Simulation summary

- ordered Mg0.5Cd0.5S [P-4m2, No. 115]: RS-DDH calculated largest gap near E_F 3.635 eV, calculated energy gap between occupied and unoccupied states 3.635 eV
- AgHS [C2/m], neutral O interstitial, 24-atom cell: TPSSh calculated largest gap near E_F 1.499 eV, calculated energy gap between occupied and unoccupied states 1.499 eV
- rhombohedral BiFeO3 [R3c, No. 161], Pt-on-Fe substitution, 1 of 8 replaced: r²SCAN calculated largest gap near E_F 1.154 eV, calculated energy gap between occupied and unoccupied states 0.000 eV
- CsPdCl3 [Ibam, No. 72]: B3LYP calculated largest gap near E_F 3.430 eV, calculated energy gap between occupied and unoccupied states 3.430 eV
- clinopyroxene MgGeO3 [C2/c, No. 15], Pb-on-Mg substitution (site 1 of 2), Pb doping level: 8.33%: PBEsol+D3 calculated largest gap near E_F 1.716 eV, calculated energy gap between occupied and unoccupied states 1.716 eV; vs experiment: undoped MgGeO3 (Pbca): optical gap 5.68 eV (polycrystal, 295 K, diffuse reflectance)
- WO3 [P-42_1m, No. 113], Ru-on-W substitution, 1 of 8 replaced: HSE06 (remark: doubtful: the cell isn't fully relaxed) calculated largest gap near E_F 1.123 eV, calculated energy gap between occupied and unoccupied states 1.123 eV, net spin magnetisation per cell 2 μB, largest local spin magnetic moment μ_spin 0.905 μB; vs experiment: WO3 (P21/c): band gap 2.8 eV (n-type)
- fergusonite GdNbO4: HSE06 calculated largest gap near E_F 5.058 eV, calculated energy gap between occupied and unoccupied states 5.058 eV, largest local spin magnetic moment μ_spin 6.843 μB; vs experiment: band gap 4.93 eV (monoclinic fergusonite, powder, UV-vis diffuse reflectance)
- gamma-InSe, vanadium-on-Se substitution (site 1 of 2), 1 of 14 replaced: HSE06+D3(BJ) calculated largest gap near E_F 0.750 eV, calculated energy gap between occupied and unoccupied states 0.750 eV, net spin magnetisation per cell 5 μB, largest local spin magnetic moment μ_spin 3.243 μB; vs experiment: undoped InSe (rhombohedral, R3m): band gap 1.32 eV (indirect)